Computed values

We ran DFT-r2SCAN on Mg$_2$PbS$_3$ in P$\bar{3}$m1 (biaxial ε$_∥$ = +1%, (0001) plane) (remark: without LO-TO splitting) and found that its top zone-centre optical mode is 345 cm⁻¹.
When Ca$_3$MgPNI$_2$ in Pm is calculated with DFT-PBEsol (remark: without LO-TO splitting), the top zone-centre optical mode is 433 cm⁻¹.
We ran MACE-MPA-0 (machine-learned potential) on Nb$_3$Mn$_2$Fe in P4/mmm (remark: without LO-TO splitting) and found that its top zone-centre optical mode is 247 cm⁻¹.
When NiAs-type ScTe in P63/mmc is calculated with PET-MAD-S 1.6 (machine-learned potential) (remark: without LO-TO splitting), the top zone-centre optical mode is 220 cm⁻¹.
We ran HSE03 on RbLiCdF$_6$ in P312 (remark: without LO-TO splitting) and found that its top zone-centre optical mode is 450 cm⁻¹.
When LaSc$_2$NC$_2$ in P$\bar{3}$m1 is calculated with MACE-MPA-0 (machine-learned potential) (remark: without LO-TO splitting), the top zone-centre optical mode is 468 cm⁻¹.
We ran SevenNet-0 (machine-learned potential) on V$_3$Pb in Cmcm (cell parameters taken from Ti$_3$Pb) (remark: doubtful; without LO-TO splitting) and found that its top zone-centre optical mode is 174 cm⁻¹.
We ran DFT-r2SCAN on SnHf$_2$SiO$_8$ in Immm (remark: without LO-TO splitting) and found that its top zone-centre optical mode is 829 cm⁻¹.
We ran rVV10 on CuC$_4$N$_3$ in Ima2 (remark: without LO-TO splitting) and found that its top zone-centre optical mode is 2221 cm⁻¹.
When Ca3SiO in Imma (+2% biaxial strain in the (001) plane) is calculated with DFT-HSE06 (remark: without LO-TO splitting), the top zone-centre optical mode is 377 cm⁻¹.
When CaCdO$_2$ in P3$_1$21 is calculated with DFT-r2SCAN (remark: without LO-TO splitting), the top zone-centre optical mode is 518 cm⁻¹.
We ran MACE-MPA-0 (machine-learned potential) on Pt5Li in C2/m (remark: without LO-TO splitting) and found that its top zone-centre optical mode is 379 cm⁻¹.
We ran DFT-r2SCAN on Ag2ZnSiS4 in Pmn21 (-1% biaxial strain in the (001) plane) (remark: without LO-TO splitting) and found that its top zone-centre optical mode is 532 cm⁻¹.
When KAu$_2$PSe$_4$ in I222 is calculated with DFT-PBEsol (remark: without LO-TO splitting), the top zone-centre optical mode is 406 cm⁻¹.
We ran HISS on TiWNbC$_3$ in P3m1 (remark: without LO-TO splitting) and found that its top zone-centre optical mode is 703 cm⁻¹.
We ran DFT-PBEsol on LaHf2Cu3In6 in C2/m (remark: without LO-TO splitting) and found that its top zone-centre optical mode is 217 cm⁻¹.
When SrMg2H6 in P-31m is calculated with DFT-HSE06 (remark: without LO-TO splitting), the top zone-centre optical mode is 1344 cm⁻¹.
We ran DFT-r2SCAN on cubic BaFeO3 in Pm-3m (-1.2% biaxial strain in the (111) plane) (remark: without LO-TO splitting) and found that its top zone-centre optical mode is 470 cm⁻¹.
When LiZn$_2$ScSe$_4$ in I$\bar{4}$2m (cell parameters taken from LiZn$_2$GaSe$_4$) is calculated with HISS (remark: without LO-TO splitting), the top zone-centre optical mode is 406 cm⁻¹.
We ran DFT-HSE06 on ε-diindium trisulfide (biaxial ε$_∥$ = -1%, (11$\bar{2}$0) plane) (remark: without LO-TO splitting) and found that its top zone-centre optical mode is 350 cm⁻¹. When unstrained In2S3 (tetragonal defect spinel, I41/amd) is measured, the highest zone-centre phonon is 367 cm⁻¹ (Raman scattering).
We ran DFT-PBEsol on Ge3Si in P-3m1 (remark: without LO-TO splitting) and found that its top zone-centre optical mode is 464 cm⁻¹.
When Ba$_2$AlTaO$_6$ (barium aluminum tantalate) in Fm$\bar{3}$m is calculated with DFT-HSE06 (remark: without LO-TO splitting), the top zone-centre optical mode is 798 cm⁻¹.
When Zn3Si in Pmmm is calculated with DFT-PBEsol (remark: without LO-TO splitting), the top zone-centre optical mode is 212 cm⁻¹.
When AgCl$_3$ in R$\bar{3}$m is calculated with BEEF-vdW (remark: without LO-TO splitting), the top zone-centre optical mode is 252 cm⁻¹.
We ran DFT-r2SCAN on Rb$_3$AlH$_6$ in Fm$\bar{3}$m (remark: without LO-TO splitting) and found that its top zone-centre optical mode is 1585 cm⁻¹.
We ran DFT-HSE06 on delta′-niobium(III) nitride in P6$_3$/mmc (+1.6% strain applied along the [0001] axis) (remark: without LO-TO splitting) and found that its top zone-centre optical mode is 677 cm⁻¹.
When CaOsRuO$_6$ in P312 (cell parameters taken from SrOsRuO$_6$) is calculated with MACE-MPA-0 (machine-learned potential) (remark: without LO-TO splitting), the top zone-centre optical mode is 563 cm⁻¹.
We ran PET-OMat-S (machine-learned potential) on ZrGe (zirconium monogermanide) in Cmcm (remark: without LO-TO splitting) and found that its top zone-centre optical mode is 244 cm⁻¹.
When B2 PdLi is calculated with PET-MAD-S 1.6 (machine-learned potential) (remark: without LO-TO splitting), the top zone-centre optical mode is 379 cm⁻¹.
We ran HSE06+D3(BJ) on LuH2Br in R-3m (remark: without LO-TO splitting) and found that its top zone-centre optical mode is 1348 cm⁻¹.
We ran SevenNet-0 (machine-learned potential) on FeCr$_2$S$_4$ (iron thiochromite) in C2/m (biaxial ε$_∥$ = -0.8%, (001) plane) (remark: without LO-TO splitting) and found that its top zone-centre optical mode is 417 cm⁻¹. Measurements on unstrained FeCr2S4 (cubic spinel, Fd-3m) find a highest zone-centre phonon of 380 cm⁻¹ (single crystal, FIR reflectivity).
When TaNb$_2$Cr$_2$Mo in Cmmm (biaxial ε$_∥$ = -1.2%, (010) plane) is calculated with DFT-r2SCAN (remark: without LO-TO splitting), the top zone-centre optical mode is 272 cm⁻¹.